Compound & Symmetry & Functional & Result & experiment \\
\hline
orthorhombic RhOF & #31 & DFT-r2SCAN & density 6.86 g/cm³; energy above competing phases 14 meV/atom; cohesive energy 4.34 eV/atom & - \\
tetragonal OsTa3 & #123 & DFT-r2SCAN & formation energy -0.32 eV/atom & - \\
Gd4BiO4Br & P42/mmc & DFT-r2SCAN & largest atomic moment 6.85 μB; magnetisation 0.00 T; lead of parallel spins over the best other order -6 meV per magnetic atom & - \\
monoclinic Zn(OH)2·H2O & #4 & r2SCAN+rVV10 & formation energy -1.19 eV/atom & - \\
tetragonal ZnY2Ge & #119 & BEEF-vdW & formation energy -0.65 eV/atom & - \\
tetragonal MnTl2GeTe4 & #121 & r2SCAN+rVV10 & largest atomic moment 4.37 μB; magnetisation 0.00 T; lead of parallel spins over the best other order -22 meV per magnetic atom & - \\
monoclinic V2Co2O7 & #12 & DFT-PBE & volume 12.1 Å³/atom & V2Co2O7 (P21/c): volume 11.71 Å³/atom (diffraction) \\
Li2MgS2 & Pmn21 & DFT-HSE06 & calculated band gap 4.53 eV & - \\
Ni4TeO8 & C2/m & r2SCAN+U & volume 11.0 Å³/atom & - \\
monoclinic CoAgNa2F6 & #14 & DFT-r2SCAN & density 4.37 g/cm³; energy above competing phases 18 meV/atom; cohesive energy 3.84 eV/atom & - \\
CsCl-type CdSr & - & DFT-r2SCAN & net magnetic moment 0.00 μB/atom & - \\
tetragonal CoHgSe2 & #122 & DFT-r2SCAN & density 6.98 g/cm³; energy above competing phases 0 meV/atom; cohesive energy 2.85 eV/atom & - \\